Computed values

crystal; symmetry; system; theory; remark; result; measured
Mg3BeO4; Cm; -; PBEsol; -; ΔEf -2.64 eV/atom; -
cubic AlCo₂Ta; Fm3̄m, #225; -1.5% (001) biaxial strain; PBEsol; -; net magnetization 0.47 μ_B/atom; unstrained AlCo2Ta (Fm-3m): saturation moment per atom = 0.375 μB
HgTe; F-43m; +2% uniaxial strain along [111]; r2SCAN+rVV10; -; volume 35.0 Å³ per atom; unstrained HgTe (F-43m): volume = 34.01 Å³/atom (diffraction)
monoclinic Ge₅SSeTe₃; Cm, #8; +1% (001) biaxial strain; r2SCAN; -; "E_strain 0.832 meV atom⁻¹; average in-plane stress (tensile positive) 0.514 GPa"; -
monoclinic MgO₆Ta₂; C2/m, #12; -; PBEsol; doubtful; directional harmonic mean hole mass ⟨1/mh*⟩⁻¹ 2.893 m0; -
tetragonal BiO₄Y; I4₁/amd, #141; -; PBEsol; doubtful: the cell is unstable against strain in DFT; "elastic stiffness coefficient c11 187.0 GPa; elastic stiffness coefficient c12 50.08 GPa; elastic stiffness coefficient c13 88.00 GPa; elastic stiffness coefficient c33 276.0 GPa; elastic stiffness coefficient c44 44.93 GPa"; -
monoclinic Ag₂HfHgSTe₃; Cm, #8; -; r2SCANh; -; volume 31.2 Å³ per atom; -
rhombohedral Al₄CoPtRh₂; R3̄m, #166; -; HSE06; -; incompressibility 192 GPa; -